Simulation summary

[PET-OMat-S+D3(BJ) (machine-learned potential)] Cr1 P2 (P-6m2, no. 187): lowest optical phonon at the zone centre (negative if imaginary) = 301.0 cm⁻¹
[r2SCAN meta-GGA] Ni1 Y1 (Cmcm, no. 63): lowest optical phonon at the zone centre (negative if imaginary) = 125.3 cm⁻¹
[HSE06 hybrid DFT] BaIr (R-3m), at 2 GPa: density of states within about 0.2 eV of the Fermi level = 0.466 states/eV per atom, largest spin moment on one atom = 0.646 μB
[SCAN] CuB2O4 (C2/c) (remark: not the ground state): magnetic moment = 0.14 μB per atom
[AM05] Ag1 Cd1 K1 S2 (P2/c, no. 13): theoretical band gap = 2.02 eV; vs expt.: Ag1 Cd1 K1 S2 (alloy, P-3m1): band gap 1.92 eV (diffuse reflectance)
[GFN1-xTB (tight binding)] alpha-Ti (P63/mmc), -2.4% biaxial strain in the (10-10) plane: lowest optical phonon at the zone centre (negative if imaginary) = 155.8 cm⁻¹
[HSE06 hybrid DFT] B4 W1 Zr1 (Immm, no. 71): lowest optical phonon at the zone centre (negative if imaginary) = 147.5 cm⁻¹
[DFT (PBEsol)] In1 Li1 P1 (P-3m1, no. 164): volume = 20.6 Å³ per atom
[DFT (PBEsol)] Pb2 S1 Sn1 Te2 (P3m1, no. 156): shear modulus (Hill average) = 27.96 GPa, Young's modulus (Hill average) = 70.51 GPa, elastic constant C11 = 83.81 GPa, elastic constant C12 = 26.96 GPa, elastic constant C13 = 37.89 GPa
[DFT-LDA] F6 Sr1 W1 (P312, no. 149): volume = 15.4 Å³ per atom
[PET-MAD-S 1.6 (machine-learned potential)] Co4 Si4 Ta1 Zr1 (Cmmm, no. 65), biaxially strained by -1.6% in the (001) plane: energy relative to the unstrained cell = 8.817 meV/atom, mean in-plane stress, positive in tension = -6.965 GPa
[LC-ωPBE] delafossite AgAlO2 (R-3m, no. 166), at p = 12 GPa: theoretical smallest direct gap = 9.020 eV
[HSE06 hybrid DFT] Os3 Ru1 Se8 (R-3, no. 148): theoretical band gap = 0.70 eV
[r2SCAN+D3(BJ)] antifluorite Li2Te (Fm-3m): static dielectric constant = 7.7
[OFR2] Au2 Cu1 (P4/nmm, no. 129): volume = 15.2 Å³ per atom
[SCAN] Ge3 Si1 Ti1 V1 (C2, no. 5) (remark: doubtful: it includes the strain energy of another functional's geometry): formation energy = -0.34 eV per atom
[DFT (PBEsol)] cubic CdS (F-43m, no. 216), +2.25% [001]/[110] shear strain (remark: doubtful): static dielectric constant = 9.9; vs expt.: unstrained CdS (P63mc): static permittivity 8.9 (300 K)
[DFT (PBEsol)] Cd3 Hg3 Se2 Te4 (Cm, no. 8): shear modulus (Hill average) = 13.59 GPa, Young's modulus (Hill average) = 36.95 GPa, Poisson's ratio (Hill average) = 0.359, longitudinal speed of sound in a polycrystal = 2.998 km/s, transverse speed of sound in a polycrystal = 1.404 km/s, elastic Debye temperature = 147.8 K
[r2SCAN+D3(BJ)] Cl1 I2 Sc1 (C2/m, no. 12): hole mass (harmonic mean over directions) = 0.835 m_e
[r2SCAN meta-GGA] Be1 Na1 Sb1 (P63/mmc, no. 194): volume = 23.1 Å³ per atom; vs expt.: volume 23.10 Å³/atom (diffraction)
[r2SCAN meta-GGA] Bi1 F5 K2 O1 (I4mm, no. 107): volume = 18.2 Å³ per atom
[mBEEF] Te6 Ti1 Zr2 (R-3, no. 148) (remark: doubtful: it includes the strain energy of another functional's geometry): formation energy = -0.88 eV per atom
[DFT (PBEsol)] SrMg2F6 (P-31m): lowest optical phonon at the zone centre (negative if imaginary) = 107.0 cm⁻¹, mean electronic relative permittivity = 2.025, long-wavelength refractive index (mean over directions) = 1.423, birefringence (extraordinary less ordinary index) = 0.000
[Stillinger-Weber (force field)] ordered Cd0.25Hg0.25Zn0.5Se (I-4, no. 82): volume = 25.2 Å³ per atom